## cubic ordered AuIn1.25Ga0.75 (P-43m, #215)
LDA results
average DOS within approximately ±0.4 eV of the Fermi level: 0.327 states/eV per atom

## tetragonal MgNb2O6 (magnesium niobate) (P-421m, #113), uniaxial [110] strain of +2.25%, laterally clamped
PBE results
strain energy: 6.120 meV/atom
uniaxial stress σ (positive in tension): 7.646 GPa

## Mg2Pb2SeTe3 (Fmm2)
PBE results
calculated bandgap energy: 0.98 eV

## tetragonal Cs2AuBiBr6 (P4/mmm, #123)
PBE results
V/N: 38.9 Å³ per atom

## W2Mo5 (C2/m)
optB88-vdW results
calculated bandgap energy: 0.00 eV

## Ti2Pt2GeSi (P-4m2), +1.5% biaxial strain in the (001) plane
LDA results
remark: without LO-TO splitting
highest-frequency Γ mode without LO–TO splitting: 350 cm^-1

## monoclinic BaAl2TiO6 (P21/m, #11)
PBEsol results
hole effective mass mh* harmonically averaged over directions: 1.438 m₀

## SrCaTiMnO6 (Pmmm)
PBE results
remark: doubtful: it includes the strain energy of another functional's geometry
formation energy: -2.89 eV per atom

## tetragonal MnFe2Ni9 (P4/mmm, #123)
r²SCAN results
remark: doubtful: it includes the strain energy of another functional's geometry
formation energy: -0.16 eV per atom

## zinc-blende Si0.5Ge0.5 (F-43m, #216)
PBEsol results
E − E(Pmna): 2.610 meV/atom

## cubic Au (gold) (Fm-3m, #225)
rSCAN results
V/N: 17.5 Å³ per atom
measured: volume = 16.88 Å³/atom (293 K, diffraction)

## KLaTi2O6 (P4/mmm), -1.5% biaxial strain in the (100) plane
LDA results
CBM effective mass: 0.57 m₀

## CrI3 (chromium triiodide), two-dimensional (2D) nanosheet
HSE06 results
electron affinity (EA): 4.44 eV

## SiGe5P8 (Pm), at 1.5 GPa
r²SCAN results
longest Ge bond length in the first coordination shell: 2.355 Å
ΔV/V: -2.319 %

## LaMg (Pm-3m), on the lattice of LaZn
revPBE results
calculated bandgap energy: 0.00 eV

## hexagonal TaWCo6 (P-6m2, #187), biaxially strained by +1% in the (10-10) plane
PBE results
average DOS within approximately ±0.2 eV of the Fermi level: 0.814 states/eV per atom
spin polarisation in the vicinity of the Fermi level: 3.48 %
maximum atom-resolved spin moment: 0.457 Bohr magnetons
strain energy: 3.070 meV/atom
average in-plane stress (σxx + σyy)/2 (tensile > 0): 4.538 GPa

## Mo2SSe3 (Imm2), +2% biaxial strain in the (010) plane, other dimensions held
rev-vdW-DF2 results
CBM effective mass: 0.66 m₀

## trigonal Cs3As5O9 (P31m, #157)
PBE results
calculated Eg (direct): 3.255 eV

## orthorhombic Pb3Si5 (Pmm2, #25), biaxially strained by +1% in the (001) plane
r²SCAN results
average DOS within approximately ±0.2 eV of the Fermi level: 0.199 states/eV per atom
strain energy: 1.296 meV/atom
average in-plane stress (σxx + σyy)/2 (tensile > 0): 0.817 GPa

## tetragonal ordered Sc0.5In0.5N (P4/mmm, #123)
r²SCAN results
remark: doubtful: it includes the strain energy of another functional's geometry
ΔE vs. Pmm2 order: 20.35 meV/atom

## orthorhombic TiPdSi2 (Pmc21, #26), biaxially strained by +0.5% in the (100) plane
PET-OMat-S (machine-learned potential) results
V/N: 15.0 Å³ per atom

## hexagonal FeCl3 (ferric chloride) (P63/mcm, #193)
r²SCAN results
remark: doubtful: it includes the strain energy of another functional's geometry
formation energy: -0.85 eV per atom
measured: FeCl3 (R-3): formation enthalpy = -399.49 kJ/mol (298.15 K)

## HP3-silicon disulfide, (001)-plane biaxial strain: +1.6%, cell clamped out of plane
r²SCAN results
strain energy: 1.240 meV/atom
average in-plane stress (σxx + σyy)/2 (tensile > 0): 0.851 GPa

## orthorhombic TiMo2TaSe8 (Pmm2, #25)
r2SCAN+rVV10 results
V/N: 21.4 Å³ per atom